We ran PBEsol on intermetallic MgYAlSn$_{2}$ (P3m1, #156) (remark: without LO-TO splitting) and found that its ω$_{max}$(Γ) is 255 cm-1. When the erbium scandium oxide ErScO$_{2}$ (R-3m, #166) is calculated with SevenNet-l3i5 (machine-learned potential), the formation energy is -2.92 eV atom⁻¹. We ran BEEF-vdW on CdHg$_{2}$S$_{2}$Se (R3m, #160) and found that its Voigt–Reuss–Hill shear modulus is 12.97 GPa, its polycrystalline Young's modulus (Hill) is 35.36 GPa, its elastic stiffness constant C$_{11}$ is 62.16 GPa, its elastic stiffness constant C$_{12}$ is 36.48 GPa, its elastic stiffness constant C$_{13}$ is 29.67 GPa and its elastic stiffness constant C$_{33}$ is 71.44 GPa. When intermetallic V$_{3}$Ni$_{2}$ (I4/mmm, #139) (uniaxially strained by +2% along [001]) is calculated with HSE06, the mean density of states in a window of roughly ±0.2 eV centred on E$_{F}$ is 0.652 states/eV per atom. When Ga$_{3}$BP$_{4}$ (Amm2, #38) is calculated with PBEsol, the bulk modulus B$_{0}$ is 96 GPa. We ran PBEsol on intermetallic ScZrAl (P4/nmm, #129) and found that its in-plane ρ$_{0}$ × λ (⊥ c) is 14.76 10⁻¹⁶ Ω m², its out-of-plane (c-axis) ρλ product is 51.56 10⁻¹⁶ Ω m², its ν$_{H}$ is 0.274, its longitudinal wave velocity of the polycrystalline aggregate is 5.799 km s⁻¹, its shear sound speed (polycrystalline) is 3.237 km s⁻¹ and its Debye temperature from elastic constants is 393.2 K. We ran MS2 on Sc$_{2}$SiGe (Amm2, #38) (+3.38% shear deformation between [010] and [001]) and found that its mean density of states in a window of roughly ±0.2 eV centred on E$_{F}$ is 0.482 states/eV per atom and its average Fermi velocity is 4.675 10⁵ m/s. When intermetallic ZrTiZnGa (I-4m2, #119) is calculated with HSE06, the average volume per atom is 17.0 Å³/atom. We ran r²SCAN on the calcium nickel tin germanide CaNiSn$_{2}$Ge (I4mm, #107) and found that its out-of-plane (c-axis) ρλ product is 21.62 10⁻¹⁶ Ω m². When the magnesium yttrium nitride MgY$_{2}$N (P6$_{3}$/mmc, #194) is calculated with PET-OMat-S (machine-learned potential), the formation energy is -0.86 eV atom⁻¹. When HfTiRh2As2 (P-4m2) is calculated with optB86b-vdW, the average volume per atom is 17.6 Å³/atom. When Ga$_{2}$SeS (R3m, #160) (uniaxially strained by -0.5% along [1-100]) is calculated with HSE06+D3(BJ), the computed band gap is 1.84 eV. When intermetallic CdCuAg$_{4}$ (C2/m, #12) is calculated with HSE06 (remark: without LO-TO splitting), the ω$_{max}$(Γ) is 165 cm-1. When Ta2W (I4/mmm) is calculated with PET-OMAD-S (machine-learned potential), the average volume per atom is 17.0 Å³/atom. When the titanium boride TiB (Cmcm, #63) is calculated with LDA, the average volume per atom is 10.2 Å³/atom. Experimentally, TiB (Pnma) has a volume of 10.67 Å³/atom (diffraction). When the strontium calcium lead oxide SrCaPb$_{2}$O$_{6}$ (Pmc2$_{1}$, #26) is calculated with PBEsol (remark: without LO-TO splitting), the ω$_{max}$(Γ) is 576 cm-1.